Calculated properties

Measurements on unstrained CdAg2SiS4 (Pmn21) find a band gap of 2.56 eV (powder, diffuse reflectance). When CdAg2SiS4 in Pmn2_1 (under biaxial strain of +2.4% in the (010) plane) is calculated with HSE06, the calculated energy gap is 2.18 eV.
We ran r2SCANh on SnHgNa2Cl6 in R3 and found that its calculated energy gap is 2.51 eV.
Experiment gives unstrained GeO2 (hexagonal, quartz type, P3121) a band gap of 6.6 eV. When α-quartz germanium dioxide in P3_121 (+1.6% strain along [1-100], no Poisson relaxation) is calculated with mBEEF, the calculated energy gap is 4.22 eV.
We ran HSE06 on MgHg3Se3Te in Pmm2 and found that its calculated energy gap is 0.42 eV.
We ran HSE06 on ReTi2V9 in Cmmm (under biaxial strain of +1% in the (010) plane) and found that its calculated energy gap is 0.00 eV.
We ran WC on L12 Pd3V ([111] axis strained uniaxially by +2.25%) (remark: not the ground state) and found that its calculated energy gap is 0.00 eV.
In the lab, Al2GaN3 (alloy, P63mc) shows a band gap of 4.87 eV (film, optical transmittance and reflectance). We ran PBEsol on Al2GaN3 in P-3m1 (P = 8 GPa) and found that its calculated energy gap is 3.06 eV.
When Al2Zn2CaSe6 in P1 is calculated with r²SCAN, the calculated energy gap is 2.41 eV.
When BaAl2SiSe6 in P1 (+1.2% biaxial strain in the (010) plane) is calculated with r2SCANh, the calculated energy gap is 3.53 eV.
When Na6S2Se in I4/mmm is calculated with DD-RSH-CAM, the calculated energy gap is 4.32 eV.
When C3IN in P2_1/m (same cell size and shape as C3BrN) is calculated with r2SCAN+D3(BJ), the calculated energy gap is 3.01 eV.
We ran mBEEF on PdLiKCl6 in P312 and found that its calculated energy gap is 1.92 eV.
When RbO4Cl in I-42m is calculated with PBEsol, the calculated energy gap is 5.66 eV.
When B11 CuTi (under biaxial strain of +2.4% in the (100) plane) is calculated with GAM, the calculated energy gap is 0.00 eV.
When SnCsH in Ama2 (shear strain of +0.75% between the [010] and [100] directions) is calculated with GW (G0W0 from r2SCAN), the calculated energy gap is 1.47 eV.
We ran HSE06 on ordered Cs0.5Rb0.5KS in P4mm and found that its calculated energy gap is 3.10 eV.